Simulation summary

We ran DFT-PBE on IrCoNiAl3 [P4mm] (remark: doubtful: it includes the strain energy of another functional's geometry) and found that its formation energy per atom is -0.7 eV per atom.
When C at the N position (site 1 of 8) in Ge5HfN8 [Pm, #6] (site fraction 1/16) is calculated with DFT-PBE, the substitution energy is 2.3 eV.
We ran DFT (LDA) on a neutral missing W atom (site 3 of 3) in NbW3S8 (niobium tungsten sulfide) [Pmm2, #25] (24-site supercell) and found that its near-Fermi-level density of states (DOS, window half-width ≈ 0.4 eV) is 0.569 states/eV per atom.
We ran DFT-PBEsol on a neutral P vacancy (site 3 of 3) in B6P5N [Cm] (36-atom cell) (remark: doubtful: the moment doesn't fit the electron count, so bands are partly filled on this k-mesh) and found that its net spin magnetic moment per cell is 0.884 μB and its maximum local spin moment is 0.088 μB.
We ran DFT (LDA) on PbMgSeTe(11-20) surface [R3m, #160] (8.5 Å thick film) (remark: doubtful: it includes the strain energy of another functional's geometry) and found that its surface energy γ is 0.5 J/m2.
We ran DFT-PBEsol on GST-124(10-11) surface [R-3m, #166] (3.7 Å thick film) and found that its surface energy γ is 0.4 J/m2.
Experiment gives In0.4Ga0.6P (alloy, F-43m) an optical gap of 1.85 eV (continuous film 3-3.5 nm thick on GaP(111), ion-implanted and annealed, light absorption edge extrapolation). We ran DFT-PBEsol on Pb at the Ga position (site 3 of 3) in ordered In0.4Ga0.6P [Cm, #8] (with 16.7% lead) and found that its computed largest energy gap near the Fermi level is 0.305 eV and its computed HOMO-LUMO gap is 0.000 eV.
When a (110) thin film of intermetallic CoFe (thickness ≈ 8 Å, Al substituted for the outermost Fe) is calculated with DFT-PBEsol, the near-Fermi-level density of states (DOS, window half-width ≈ 0.2 eV) is 0.649 states/eV per atom, the spin polarisation of the electronic states near the Fermi level is -11.67 % and the maximum local spin moment is 2.609 μB.
We ran DFT-PBE on neutral antisite Ru on the Ni sublattice in intermetallic RuNiAl3 [I4mm, #107] (25-site supercell) and found that its near-Fermi-level density of states (DOS, window half-width ≈ 0.4 eV) is 0.320 states/eV per atom.
We ran DFT-PBE on CdZnSSe(11-20) surface [P3m1, #156] (4.1 Å thick film) and found that its surface energy γ is 0.2 J/m2.
We ran DFT-PBEsol on a neutral Si interstitial in SnSi2Ge3 [I-4m2] (54-atom cell, from the pure elements) (remark: doubtful) and found that its formation enthalpy is 2.7 eV.
When a (100) slab of LiBeAs (lithium beryllium arsenide) [P4/nmm, #129] (7.5 Å thick film) is calculated with DFT-PBEsol, the E_vac − E_VBM is 4.2 eV.
When W2MoS4Se2 [Cm, #8] is calculated with PET-OMat-S+D3(BJ) (machine-learned potential), the G_VRH is 37.45 GPa, the E_Hill is 91.98 GPa and the Poisson's ratio (Hill) is 0.228.
We ran DFT-PBEsol on Ta4NbN5 [P-6m2] and found that its near-Fermi-level density of states (DOS, window half-width ≈ 0.4 eV) is 0.071 states/eV per atom.
We ran DFT-r2SCAN on Ba at the Ca position in CaPtSi3 (calcium platinum silicide) [I4mm, #107] (site fraction 1/5) and found that its lattice constant a is 4.277 Å, its lattice parameter c is 9.859 Å, its ⟨dNN⟩ (dopant site, 17-fold coordination) is 3.310 Å and its volume change per atom is 2.516 %.
When beta-tritin tetranitride is calculated with DFT-PBE, the atomic volume is 17 Å^3/atom.
We ran r²SCAN+D3(BJ) on a neutral native Mg interstitial in MgCd2S2Se [Cm, #8] (24-atom supercell, -2.4% in-plane biaxial strain, (11-20)-oriented in the ordered crystal's frame) and found that its computed largest energy gap near the Fermi level is 1.048 eV and its computed HOMO-LUMO gap is 1.048 eV.
When Al4SbPAs2 [Pm, #6] is calculated with DFT-r2SCAN, the average electron effective mass is 0.24 mₑ.
We ran DFT-PBE on ordered AlP0.5Sb0.5(010) surface [Cm, #8] (10.4 Å thick film) and found that its mean distance to the closest neighbouring atom is 2.441 Å, its film thickness measured between the outermost atomic centers is 9.098 Å and its shortest interatomic distance is 2.326 Å.
We ran DFT-r2SCAN on CdHgSSe(11-20) surface [R3m, #160] (4.2 Å thick film) and found that its E_vac − E_CBM is 4.0 eV.
In experiments on BaSe (Fm-3m), the volume is 35.94 Å³/atom (diffraction). We ran r²SCAN+D3(BJ) on B1 barium monoselenide and found that its atomic volume is 36 Å^3/atom.
When Mo substituting for Re in ReRu3 [P63/mmc] (1 in 6) is calculated with DFT-PBE, the lattice constant a is 5.477 Å, the lattice parameter c is 4.329 Å, the ⟨dNN⟩ (dopant site, 12-fold coordination) is 2.715 Å and the volume change per atom is 0.246 %.
We ran vdW-DF on Ga4AlPAs4 [Imm2, #44] (remark: doubtful: it includes the strain energy of another functional's geometry) and found that its formation energy per atom is -0.4 eV per atom.
We ran DFT-r2SCAN on a 2D sheet of Hf3S5Se [R3, #146] (layer count 1) and found that its E_vac − E_VBM is 6.5 eV.
We ran PBE+D3 on a 2D sheet of BiSbSeTe2 [P2/m, #10] (layer count 1) (remark: doubtful: it includes the strain energy of another functional's geometry) and found that its formation energy per atom is -0.2 eV per atom.
We ran r²SCAN+rVV10 on a 2D sheet of ordered As2S1.5Se1.5 [Cm, #8] (2-layer) and found that its computed lowest direct bandgap is 1.032 eV.
Experimentally, ZnO (wurtzite, P63mc) has a band gap of 3.44 eV (direct, low temperature). We ran PBE0@PBE on zinc monoxide [P42/mnm, #136] and found that its computed largest energy gap near the Fermi level is 3.409 eV and its computed HOMO-LUMO gap is 3.409 eV.
When Hg2MgSeTe2(100) surface [I-4m2, #119] (9.2 Å thick film) is calculated with DFT-HSE06, the computed lowest direct bandgap is 1.551 eV.
We ran DFT-PBEsol on Sr3AsBr3 [Pm-3m, #221] and found that its average electron effective mass is 0.37 mₑ.
We ran DFT-HSE06 on HfSnC2 (hafnium tin carbide) [P-4m2, #115] and found that its computed VBM–CBM gap is 1.4 eV.
When ordered Sn0.25Si0.125Ge0.625 [P3m1, #156] is calculated with PW91 (remark: doubtful: it includes the strain energy of another functional's geometry), the formation energy per atom is 0.1 eV per atom.
We ran SevenNet-0 (machine-learned potential) on ordered InP0.5Sb0.5(11-20) surface [R3m, #160] (8.9 Å thick film) and found that its surface energy γ is 0.3 J/m2.